Computed values

DD-r2SCANH gives C6Cl4S4 in P21/c, No. 14 a calculated smallest direct gap of 3.201 eV.

optB88-vdW gives Pt3AgCd2 in P4/mmm, No. 123 (in the Pt3AgZn2 lattice) a calculated band gap of 0.00 eV.

r²SCAN predicts that InAl3AsSb3 in P3m1 has a conduction-band effective mass of 0.09 mₑ.

r²SCAN predicts that trigonal barium disilicide in P-3m1, No. 164 (biaxially strained by +1.5% in the (11-20) plane, cell otherwise fixed) has a calculated band gap of 0.00 eV. As measured, unstrained BaSi2 (Pnma) has a band gap of 1.3 eV.

GGA-PBEsol gives BaZnGa2 in Cmcm a theoretical density of 6.340 g/cm^3, a mean nearest-neighbor separation of 2.768 Å, a unit cell dimension a of 4.978 Å, a b lattice parameter of 10.80 Å, a lattice constant c of 6.667 Å and a ⟨dNN⟩ (Ba site, 17-fold coordination) of 3.470 Å.

GGA-PBEsol predicts that La2Fe2O3S2 in I4/mmm, No. 139 (FM ordering) has a unit cell dimension a of 3.944 Å, a lattice constant c of 17.59 Å, a theoretical density of 6.088 g/cm^3 and a mean nearest-neighbor separation of 2.261 Å. In the lab, La2Fe2O3S2 (tetragonal layered oxychalcogenide, I4/mmm) shows a = 4.045, c = 17.904 Å (290 K, neutron powder diffraction).

GW (G₀W₀@r2SCAN) gives LiAgBi2Se4 in P2/m, No. 10 a calculated smallest direct gap of 1.415 eV.

AM05 gives Li2O in Pnma (-1.5% biaxial strain in the (100) plane) (remark: doubtful) a reciprocal of the direction-averaged inverse hole effective mass of 1.488 mₑ.

Stillinger-Weber (force field) predicts that ordered Zn0.6Hg0.4S0.8Se0.2 in I-4m2, No. 119 has a second-order elastic constant C44 of 20.20 GPa, a VRH Poisson's ratio of 0.370, a longitudinal acoustic velocity (polycrystalline average) of 4.055 km s⁻¹, a polycrystalline shear wave velocity of 1.841 km s⁻¹ and a Debye temperature from elastic constants of 219.7 K.

optB88-vdW predicts that RhCo3Ni2 in Amm2, No. 38 has a net magnetic moment μ of 1.19 Bohr magnetons per atom.

mBEEF predicts that A15 Cr3Ir has a DOS within ~0.2 eV of EF of 1.366 states/eV per atom.

PET-MAD-S 1.6 (machine-learned potential) gives TiZr2Rh4Zn in R-3m, No. 166 a second-order elastic constant C11 of 238.4 GPa, a second-order elastic constant C12 of 149.5 GPa, a second-order elastic constant C13 of 115.7 GPa, a second-order elastic constant C33 of 254.3 GPa and a second-order elastic constant C44 of -118.5 GPa.

HSE gives Ba2LaRuO6 in R-3, No. 148 (uniaxially strained by -1.6% along [1-100]) an atomic volume of 15.5 Å^3/atom. When unstrained Ba2LaRuO6 (P-1) is measured, the volume is 15.59 Å³/atom (diffraction).

r²SCAN predicts that LiAuBr2 in R-3m, No. 166 has a formation energy from the elements of -1.00 eV/atom.

MACE-MPA-0 (machine-learned potential) gives ordered Mg0.5Hg0.5SnO3 in R3, No. 146 an atomic volume of 12.7 Å^3/atom.

BLYP predicts that Fe5Pt3 in I4/mmm, No. 139 (in the Fe5Co3 lattice) has a net magnetic moment μ of 1.71 Bohr magnetons per atom.